Computed values

crystal  symmetry  functional  result  experimental value
La2YIr  #62  DFT (PBEsol)  density 8.14 g/cm³; energy above competing phases 30 meV/atom; states at Fermi level 1.17 per eV per atom  -
wurtzite boron phosphide  -  r2SCAN meta-GGA  density 2.97 g/cm³; energy above competing phases 14 meV/atom; cohesive energy 5.26 eV/atom  BP (F-43m): cohesive energy 5.14 eV per atom (with the zero-point energy taken out); BP (sphalerite, F-43m): density 2.97 g/cm³ (theoretical (X-ray) density)
Sc2SiSe  Cmcm  r2SCAN meta-GGA  density 4.27 g/cm³; energy above competing phases 4 meV/atom; cohesive energy 5.18 eV/atom; states at Fermi level 0.44 per eV per atom  -
Sc4GeTe4  Ibam  r2SCAN+rVV10  density 5.42 g/cm³; energy above competing phases 119 meV/atom; cohesive energy 4.66 eV/atom; states at Fermi level 0.56 per eV per atom  -
Sc2CuSi3  Fmmm  r2SCAN meta-GGA  density 4.00 g/cm³; energy above competing phases 16 meV/atom; cohesive energy 4.97 eV/atom; states at Fermi level 0.29 per eV per atom  -
Sm3NiSi2  Pnma  r2SCAN meta-GGA  density 6.76 g/cm³; energy above competing phases -36 meV/atom; states at Fermi level 0.40 per eV per atom  -
In5Sn2Bi5  C2/m  r2SCAN+rVV10  density 8.91 g/cm³; energy above competing phases 120 meV/atom; cohesive energy 2.65 eV/atom; states at Fermi level 0.52 per eV per atom  -
Co2Pt  #62  r2SCAN meta-GGA  density 13.82 g/cm³; energy above competing phases 41 meV/atom; cohesive energy 5.13 eV/atom; states at Fermi level 0.74 per eV per atom  -
LiMnSnO4  #74  r2SCAN+U  density 5.03 g/cm³; energy above competing phases 39 meV/atom  -
Ag2SnSe2S  #36  r2SCAN+rVV10  density 5.58 g/cm³; energy above competing phases 39 meV/atom; cohesive energy 3.31 eV/atom  -
orthorhombic ferric molybdate  -  r2SCAN+U  density 3.49 g/cm³; energy above competing phases -12 meV/atom  -
rubidium pentafluoroaluminate (Rb2AlF5)  #123  r2SCAN meta-GGA  density 3.37 g/cm³; energy above competing phases -7 meV/atom; cohesive energy 4.70 eV/atom  -